DFT-HSE06 run on Al1 Ga1 N1 Sb1 in P3m1 finished: calculated bandgap = 0.0 eV
DFT (LDA) run on Ag1 F1 Pb1 Se1 in P4/nmm finished: calculated bandgap = 1.0 eV
DFT-HSE06 run on antimony(III) sulfide in Fdd2 finished: calculated bandgap = 2.3 eV [experimental value: Sb2S3 (orthorhombic stibnite, Pnma): band gap = 1.7 eV (single crystal, optical absorption)]
WC run on C4 Hf1 Nb2 Ta1 in P2/m finished: calculated bandgap = 0.0 eV
DFT-PBEsol run on Ni1 Rh4 in I4/m, at 2.5 gigapascals finished: calculated bandgap = 0.0 eV
DFT-HSE06 run on Ti2CdCl4 in C2/m, at 2 GPa finished: calculated bandgap = 0.0 eV
DFT (LDA) run on Ge1 Li2 S1 Se2 in Cmc2_1 finished: calculated bandgap = 1.7 eV
DFT (LDA) run on Al8 Cu1 Rh1 W2 in P312 finished: calculated bandgap = 0.0 eV
DFT (LDA) run on chalcopyrite zinc silicon diarsenide finished: calculated bandgap = 1.0 eV [experimental value: band gap = 1.7 eV (chalcopyrite, 298 K)]
DFT-HSE06 run on Al1 Cd1 In1 Te4 in I-4 finished: calculated bandgap = 2.0 eV
DFT-HSE06 run on Al2 Ga1 P3 in R3 finished: calculated bandgap = 2.4 eV
DFT-HSE06 run on Ga1 Mo1 in Cmcm finished: calculated bandgap = 0.0 eV
QSGW run on hexagonal boron nitride, P63/mmc starting geometry finished: calculated bandgap = 6.9 eV [experimental value: band gap = 6.4 eV (hexagonal, approximate)]
DD-RSH-CAM run on O2 S2 Sb4 Se1 Te1 in Cm finished: calculated bandgap = 1.3 eV
HISS run on Au3 Hf1 S4 in P-43m finished: calculated bandgap = 0.0 eV
HSEsol run on Ca1 Ni1 Zn1 in Imma finished: calculated bandgap = 0.0 eV